[HSE06+D3(BJ)] WMoVSe6 [Cm], isolated sheet, 1L nanosheet: maximum local spin moment = 1.257 Bohr magnetons
[HSE] GaAlN2 [P4/nmm], neutral vacancy on the Al sublattice, 32-atom host supercell: computed largest spacing between adjacent energy levels near the Fermi level = 1.900 eV, computed E_LUMO − E_HOMO = 0.000 eV, net spin magnetisation per cell = 3 Bohr magnetons, maximum local spin moment = 0.458 Bohr magnetons
[PBEsol+D3(BJ)] In5GaSb6 [C2], (100) surface plane, 6.8 Å thick layer (remark: doubtful: it includes the strain energy of another functional's geometry): surface energy = 0.72 J/m²
[r²SCAN] Mn2FePt2Ni7 [Cmmm], neutral Ni vacancy (next to 4 Mn, 4 Ni and 4 Pt), 24-atom cell, from the pure elements: E_form = 1.71 eV
[DFT-LDA] Mg6NiO8 [Fm-3m], neutral Mg interstitial, 30-atom host supercell: net spin magnetisation per cell = 2 Bohr magnetons, maximum local spin moment = 0.778 Bohr magnetons
[HSE] Al6Ge5 [R-3c], Al-site Si, 1 in every 24 substituted (remark: doubtful: it includes the strain energy of another functional's geometry): substitution energy E_sub = 1.36 eV
[PET-MAD-S 1.6 (machine-learned potential)] MgCd3SeTe3 [R3m], neutral vacancy on the Se sublattice, supercell size: 32 atoms, reference: pure elements: E_form = 3.93 eV
[MACE-MPA-0+D3(BJ) (machine-learned potential)] KPbIrH6 [P3m1]: formation energy per atom = -0.21 eV atom⁻¹
[DFT-LDA] IrSnS4 [P2/m], sheet, 1 layer: near-Fermi-level density of states (DOS, window half-width ≈ 0.2 eV) = 0.899 states/eV per atom
[r2SCAN+rVV10] Ta3W3C2N4 [P3m1], P substituting for N (site 3 of 4), 1 in 16: substitution energy E_sub = 2.92 eV
[HISS] BaCuBi [I41md], (110) surface plane, 10.0 Å thick layer: valence band maximum below the vacuum level = 3.87 eV
[HSE] OsAl [Pm-3m], (110) surface, 8.5 Å film: near-Fermi-level density of states (DOS, window half-width ≈ 0.2 eV) = 0.586 states/eV per atom
[PET-OMAD-S (machine-learned potential)] Cd4HgSTe4 [R3m]: formation energy per atom = -0.35 eV atom⁻¹
[GGA-PBEsol] orthorhombic perovskite LaGaO3, La-site Eu, 1 in every 8 substituted: net spin magnetisation per cell = 6 Bohr magnetons, maximum local spin moment = 6.005 Bohr magnetons
[r2SCAN+D3(BJ)] Ca2SF2 [P-3m1], (10-11) surface, 9.0 Å film: surface energy = 1.48 J/m²
[MACE-MPA-0 (machine-learned potential)] ZnAl2SeTe3 [P1]: formation energy per atom = -0.58 eV atom⁻¹
[r2SCAN+D3(BJ)] ZrS2 [R-3m], isolated sheet, thickness of 5 layers: electron affinity (EA) = 5.42 eV
[MS0] Cd4Zn2S3Te3 [P3m1]: computed largest spacing between adjacent energy levels near the Fermi level = 0.477 eV, computed E_LUMO − E_HOMO = 0.477 eV
[GGA-PBEsol] chalcopyrite CdSnP2 [I-42d], Cd-site Se, 25% Se-doped: c-axis length = 11.43 Å, average nearest-neighbor distance at the 4-coordinate dopant site = 2.666 Å, relative change in volume per atom = 0.290 %
[HSE] Ca2Au3Zn6 [P-62m], (10-10) surface plane, 6.6 Å thick layer: workfunction = 3.61 eV
[r²SCAN] La3Ga6SiGe5 [R3]: near-Fermi-level density of states (DOS, window half-width ≈ 0.4 eV) = 0.319 states/eV per atom, mixing enthalpy with respect to P-3m1 LaGa2Ge2 and P-3m1 LaGa2Si2 = -0.336 meV atom⁻¹
[GGA-PBEsol] Hf2ZrC3 [I4/mmm], (110) surface, 4.6 Å film: surface energy = 2.02 J/m²
[r²SCAN] Lu3In3Te2Se4 [P1]: formation energy per atom = -1.31 eV atom⁻¹
[GGA-PBEsol] CaCu2Al, (11-20) film, about 10 Å thick, with Si for the outermost Al: workfunction = 3.71 eV
[r2SCAN+SOC] Hf3Cu4Si2 [P-62m], neutral Cu vacancy (9-fold site), 27-atom cell, from the pure elements (remark: doubtful: it includes the strain energy of another functional's geometry): E_form = 1.00 eV
[BEEF-vdW] ZrTiSnS6 [P3m1], neutral Sn interstitial, 36-atom cell (remark: doubtful: the moment doesn't fit the electron count, so bands are partly filled on this k-mesh): net spin magnetisation per cell = 0.663 Bohr magnetons, maximum local spin moment = 0.078 Bohr magnetons
[HSE] SrTa2O6 [P-31m], (11-20) surface plane, 7.9 Å thick layer: electron affinity (EA) = 2.63 eV
[PET-MAD-S 1.6 (machine-learned potential)] Fr2KAlCl6 [Fm-3m]: bulk modulus B = 23 GPa
[LMBJ] Cu3PSe4 [Pmn21]: computed largest spacing between adjacent energy levels near the Fermi level = 0.587 eV, computed E_LUMO − E_HOMO = 0.587 eV [observed: band gap 1.4 eV (powder, 295 K, diffuse reflectance)]
[GGA-PBEsol] Ru2Co3Cu5 [P-6m2], Ru-site Fe, 16.7% Fe-doped: near-Fermi-level density of states (DOS, window half-width ≈ 0.4 eV) = 0.811 states/eV per atom, spin polarization ratio near the Fermi energy = -8.99 %, net spin magnetisation per cell = 12.23 Bohr magnetons, maximum local spin moment = 2.043 Bohr magnetons
[r²SCAN] ZrPS [P4/nmm], (100) surface, 7.1 Å film: surface energy = 1.01 J/m²
[r²SCAN] MnFeAl2 [I-4m2]: unit-cell parameter a = 3.660 Å, c-axis length = 7.945 Å